Computed values

Within PBE, vacancy-ordered double perovskite TiCs2Cl6 (pressurized to 6 GPa) is found to have an average volume per atom of 24.8 Å3/atom. Experimentally, TiCs2Cl6 (Fm-3m) at ambient pressure has a volume of 29.64 Å³/atom (diffraction).
Within LDA, SiGe (P3m1) is found to have an average volume per atom of 20.6 Å3/atom.
Within MACE-MPA-0+D3(BJ) (machine-learned potential), MoSSe (P-6m2) ((0001) biaxial strain, ε = +2%) is found to have an average volume per atom of 19.5 Å3/atom.
Within rev-vdW-DF2, MoO3 (Cmcm) (at 4 GPa) is found to have an average volume per atom of 11.7 Å3/atom. In experiments on MoO3 (Pnma) at ambient pressure, the volume is 12.69 Å³/atom (diffraction).
Within PBEsol, SnCoCu2S4 (Fmm2) (+1% axial strain in the [010] direction) is found to have an average volume per atom of 18.8 Å3/atom. When unstrained SnCoCu2S4 (I-42m) is measured, the volume is 19.63 Å³/atom (diffraction).
cubic BaSnO3 (Pm-3m) was studied in r2SCAN+D3(BJ), where its average volume per atom equals 14.1 Å3/atom. In the lab, it shows a volume of 13.87 Å³/atom (diffraction).
Bi2Te2Se (R3m) (-1.6% uniaxial strain along [1-100]) was studied in GFN1-xTB (tight binding), where its average volume per atom equals 28.7 Å3/atom.
AuBa2SbS4 (Pmmm) (pressurized to 1 GPa) was studied in r2SCAN+D3(BJ), where its average volume per atom equals 27.6 Å3/atom.
Within PBEsol, TiSiC2 (P3m1) ((11-20) biaxial strain, ε = -0.5%) is found to have an average volume per atom of 11.5 Å3/atom.
Within PET-OMat-S (machine-learned potential), NbBSi2 (R3m) (remark: doubtful: it relaxed to a cell whose proportions differ from the given one's by over 8%) is found to have an average volume per atom of 13.8 Å3/atom.
monoclinic NiP2 was studied in SevenNet-l3i5 (machine-learned potential), where its average volume per atom equals 14.8 Å3/atom. In experiments on it, the volume is 14.50 Å³/atom (diffraction).
Zr4CN3 (Cmmm) was studied in SevenNet-0 (machine-learned potential), where its average volume per atom equals 12.5 Å3/atom.